Computed values

Within r2SCAN, Ba2Zn5O7 in Cmc21, orthorhombic is found to have a largest longitudinal piezoelectric stress coefficient of 2.69 C/m², a largest longitudinal piezoelectric strain coefficient of 71.0 pC/N, a largest longitudinal piezoelectric voltage coefficient of 219.2 mV m/N, a largest piezoelectric shear coefficient of 76.5 pC/N, a hydrostatic piezoelectric coefficient of 34.4 pC/N and a largest coupling of a longitudinal thickness vibration of 41.2 %.

Within rev-vdW-DF2, Rb6PtGe2O2S6 in P-1, triclinic is found to have a volume of 27.5 Å³ per atom.

Within r2SCAN, the (0001) face of KInHf2N4 in R-3m, rhombohedral is found to have a work function of 1.67 eV.

Within r2SCAN, Li3Rh2Ge in P-3m1, trigonal (spin-orbit: if heavy) is found to have a phonon-limited resistivity at 300 K along the best direction of 18.46 μΩ cm, a ratio of the highest to the lowest resistivity by direction of 2.38, a phonon-limited resistivity at 77 K by Ziman's formula in r2SCAN, with any correction for spin-orbit coupling of 3.70 μΩ cm, a rise of the phonon-limited resistivity with temperature at 300 K in r2SCAN, with any correction for spin-orbit coupling of 0.370 % per K, a Drude lifetime of the electrons at 300 K in r2SCAN, with any correction for spin-orbit coupling of 13.9 fs and a plasma energy in r2SCAN, with any correction for spin-orbit coupling of 3.92 eV.

chalcopyrite copper gallium ditelluride in I-42d, tetragonal (temperature: 600, bands: hse06, carriers: electrons, doping: 19) was studied in strained cells' stresses (r²SCAN), where its longitudinal modulus, as AMSET was given it equals 92 GPa.

Within r2SCAN, the (2 0 1) face of Zr5Mo in C2/m, monoclinic is found to have a work function of 3.43 eV.

Within HSE06, K2Pd3PtSe6 in P-3m1, trigonal is found to have a theoretical least direct gap of 1.93 eV.

Cu3AuO2 in R-3m, rhombohedral (temperature: 600, bands: hse06, carriers: holes, doping: 19) was studied in AMSET without the carriers' screening of phonons (r²SCAN's bands fitted to HSE06's, with spin-orbit coupling), where its Seebeck coefficient with 10¹⁹ holes per cm³ at 600 K by AMSET equals 402 μV/K, its peak power factor with holes at 600 K by AMSET equals 10.5 μW/(cm K²), its peak power factor with holes at 600 K by AMSET along the best axis equals 11.6 μW/(cm K²), its ratio of the best axis's peak power factor with holes at 600 K by AMSET to the worst axis's at that doping equals 1.1 and its peak figure of merit with holes at 600 K for an assumed lattice equals 0.38.

Within r2SCAN, La2C2N in I41/amd, tetragonal is found to have an energy of formation of -0.73 eV per atom.

Within anisotropic Eliashberg theory in r²SCAN, Ra6IrPt in R3 is found to have a superconducting temperature by anisotropic Eliashberg theory in r2SCAN of 0.0 K.

GeSiP2H2 in Cm, monoclinic was studied in r2SCAN, where its density equals 2.60 g/cm³, its energy above competing phases equals 34 meV/atom and its cohesive energy equals 3.38 eV/atom.

Within r2SCAN, the (010) surface of LiHf2N3 in Immm is found to have an ionization potential of 4.28 eV.

Within r2SCAN, CaAg4Sb2 in R-3m, rhombohedral is found to have a density of 7.58 g/cm³, an energy above competing phases of 22 meV/atom, a cohesive energy of 2.99 eV/atom and a states at Fermi level of 0.13 per eV per atom.

BaZnSiS4 in Ama2, orthorhombic was studied in r²SCAN+rVV10, where its static permittivity equals 8.1.

tristrontium uranate in P21/c, monoclinic was studied in r²SCAN+U, where its volume equals 16.2 Å³ per atom. Experimentally, it has a volume of 16.09 Å³/atom (diffraction).

Within PBEsol, Y5Co2Bi in I4/mcm, tetragonal is found to have a bulk modulus of 61 GPa.

Bi5Ge2O12 in C2/m was studied in r2SCAN, where its energy of formation equals -1.39 eV per atom.

The (1 0 0) face of disilicon dinitride oxide in Aea2, orthorhombic was studied in r2SCAN, where its ionization potential equals 7.06 eV.

Within r²SCANh, Ba2HfTa2O6(BO3)2 in R-3, rhombohedral is found to have a theoretical least direct gap of 5.72 eV, a theoretical band gap with spin-orbit coupling of 5.49 eV, a density of 6.44 g/cm³ and an energy above competing phases of 7 meV/atom.

Within r2SCAN, HfTiN2 in P63/mmc is found to have an energy of formation of -1.88 eV per atom.

InGa12AlN14 in P3 was studied in r²SCAN's bands fitted to HSE06's (with spin-orbit coupling), where its band gap of the bands used, in HSE06 with spin-orbit coupling equals 3.08 eV.

YMg4Zr4 in I4/mmm, tetragonal was studied in r2SCAN, where its density equals 4.25 g/cm³, its energy above competing phases equals 49 meV/atom, its cohesive energy equals 3.75 eV/atom and its states at Fermi level equals 0.84 per eV per atom.

YInS2 in R-3m, rhombohedral was studied in r²SCAN+rVV10, where its bulk modulus equals 49 GPa.

Within r2SCAN, CsBaBi in Pnma (temperature: 300) is found to have a lattice thermal conductivity along c at 300 K by the Boltzmann equation in r2SCAN of 0.64 W/(m K).